{"compound": "Fe7Co2", "space_group": "P-3m1", "method": "r2SCAN", "bulk modulus B0 [GPa]": 195}
{"compound": "CsKLiBiO3(100) slab", "space_group": "P21/m", "method": "r2SCAN", "surface energy γ [J m-2]": 0.16}
{"compound": "Al2Sn3F12", "space_group": "R3c", "method": "HSE06, on the structure from r2SCAN", "HSE06 electronic dielectric constant": 2.58}
{"compound": "chalcopyrite silver indium telluride", "system": "temperature: 300", "method": "r2SCAN+rVV10", "κL along c at room temperature (r2SCAN-BTE) [W/m·K]": 1.68, "experimental value": "thermal conductivity 1.55 W/(m K) (chalcopyrite)"}
{"compound": "CaV4O11", "space_group": "C2/m", "method": "r2SCAN", "volume [Å^3/atom]": 15.3}
{"compound": "thallium(I) selenide", "space_group": "R-3m", "method": "r2SCAN+rVV10", "modulus of elasticity in shear [GPa]": 8, "modulus of elasticity in tension [GPa]": 22}
{"compound": "indium(I) chloride", "space_group": "Cmcm", "method": "r2SCAN", "mass per unit volume [g cm⁻³]": 4.23, "formation energy with respect to competing phases [meV/atom]": 0, "cohesive energy Ec [eV per atom]": 2.82, "experimental value": "density 4.18 g/cm³ (red form); InCl (P213): cohesive energy 2.95 eV per atom"}
{"compound": "ScAlBr6", "space_group": "R3", "method": "r2SCAN+rVV10", "mass per unit volume [g cm⁻³]": 4.02, "formation energy with respect to competing phases [meV/atom]": 10, "cohesive energy Ec [eV per atom]": 3.70}
{"compound": "Ca2W3O8", "space_group": "Cm", "method": "r2SCAN+U", "modulus of elasticity in shear [GPa]": 61, "modulus of elasticity in tension [GPa]": 161}
{"compound": "Na4Ca2LaN2", "space_group": "P-3m1", "system": "(0001) surface", "method": "r2SCAN+rVV10", "surface energy γ [J m-2]": 0.28}
{"compound": "KBi(CO3)2", "space_group": "P21", "method": "rev-vdW-DF2", "mass per unit volume [g cm⁻³]": 4.57}
{"compound": "AlWSiON3", "space_group": "P3m1", "method": "r2SCAN", "modulus of elasticity in shear [GPa]": 52, "modulus of elasticity in tension [GPa]": 133}
{"compound": "Cs2AgVSe4", "space_group": "Ibam", "method": "r2SCAN+rVV10", "mass per unit volume [g cm⁻³]": 4.84, "formation energy with respect to competing phases [meV/atom]": 38, "cohesive energy Ec [eV per atom]": 3.57}
{"compound": "Sr2Rh3Al10Si4", "space_group": "I4/mmm", "method": "r2SCAN", "bulk modulus B0 [GPa]": 99}
{"compound": "Nb3V2O6", "space_group": "R3", "method": "r2SCAN+U", "magnetization M [Bohr magnetons per atom]": 0.00}
{"compound": "LaNiBi", "space_group": "F-43m", "system": "temperature: 300", "method": "HSE06", "c-axis lattice thermal conductivity at room temperature from the Boltzmann transport equation with HSE06 [W/m·K]": 4.56}
{"compound": "Sc5CS4", "space_group": "I4/m", "method": "r2SCAN", "phonon-limited resistivity at room temperature along the most conductive direction (r2SCAN, with any spin-orbit correction) [μΩ-cm]": 23.14}
{"compound": "Re3CO", "space_group": "P-3m1", "method": "r2SCAN", "modulus of elasticity in shear [GPa]": 75, "modulus of elasticity in tension [GPa]": 190}
{"compound": "scrutinyite-type tin dioxide", "method": "r2SCAN", "computed Eg^dir [eV]": 2.08, "experimental value": "SnO2 (Pbcn): band gap 3.74 eV (film, optical transmission)"}
{"compound": "Pt3AgIn6", "space_group": "P-3m1", "method": "PBEsol", "bulk modulus B0 [GPa]": 113}
{"compound": "BeGaBO4", "space_group": "R-3", "method": "r2SCAN", "formation energy [eV per atom]": -2.47}
{"compound": "YOsGe", "space_group": "Pnma", "method": "r2SCAN, with independent particles", "imaginary refractive index k of the film at 193 nm": 1.97, "Re(ñ) of the film at 193 nm": 1.90, "absorber thickness for OD = 3 at λ = 193 nm [nm]": 54}
{"compound": "RbAg3Au2", "space_group": "P6/mmm", "method": "PBEsol", "bulk resistivity at room temperature [μΩ-cm]": 7.8}
{"compound": "Zn2GeO4", "space_group": "R-3", "method": "HSE06", "computed Eg^dir [eV]": 4.07, "experimental value": "band gap 4.68 eV"}